TASK run on CrRh3 (I4/mmm), (100) surface, 5.6 Å film (remark: doubtful) finished: magnetic moment per atom = 0.43 μB per atom
r2SCAN run on RbCrSe2 (R3m, no. 160), (11-20) facet, 3.8 Å thick finished: magnetic moment per atom = 0.75 μB per atom
HISS run on Rb3CrH6 (Fm-3m, no. 225), (1 1 0) facet, 6.2 Å thick finished: magnetic moment per atom = 0.30 μB per atom
r2SCAN run on MnCu2Ga (Fm-3m, no. 225), (1 1 0) facet, 4.1 Å thick finished: magnetic moment per atom = 1.10 μB per atom
r2SCAN run on USbSe (P4/nmm, no. 129) finished: magnetic moment per atom = 0.93 μB per atom [experiment: saturation moment per atom 0.56 μB (5 K, spontaneous moment from easy-axis magnetisation)]
HSE06 run on ordered RbCuMnTe1.5S0.5 (C2, no. 5) (remark: not the ground state) finished: magnetic moment per atom = 1.00 μB per atom
PBEsol run on MoCo2 (Cmcm, no. 63), (0 0 1) facet, 6.1 Å thick finished: magnetic moment per atom = 0.31 μB per atom
HSE06 run on MnPdS2 (R-3m, no. 166), (11-20) facet, 6.2 Å thick finished: magnetic moment per atom = 0.76 μB per atom
PBEsol run on RhCo2Ni (I4/mmm), (100) surface, 5.4 Å film finished: magnetic moment per atom = 1.42 μB per atom
r2SCAN run on PtPdNi2 (R-3m), (11-20) surface, 5.3 Å film finished: magnetic moment per atom = 0.68 μB per atom
r2SCAN+rVV10 run on NaFeGe2O6 (C2/c, no. 15), (0 0 1) facet, 10.5 Å thick (remark: not the ground state) finished: magnetic moment per atom = 0.50 μB per atom
v2-sregTM run on CrTaC2 (P4/mmm, no. 123), (1 1 0) facet, 10.8 Å thick finished: magnetic moment per atom = 0.54 μB per atom
r2SCAN run on Sr3Cr2O8 (C2), (100) surface, 8.6 Å film finished: magnetic moment per atom = 0.15 μB per atom
LDA+U+SOC run on GdCd2 (P6/mmm, no. 191) finished: magnetic moment per atom = 2.50 μB per atom
BEEF-vdW run on FeCo4Ni3 (Pm, no. 6) finished: magnetic moment per atom = 1.39 μB per atom
HISS run on CoRhF6 (R-3, no. 148), (11-20) facet, 12.4 Å thick finished: magnetic moment per atom = 0.50 μB per atom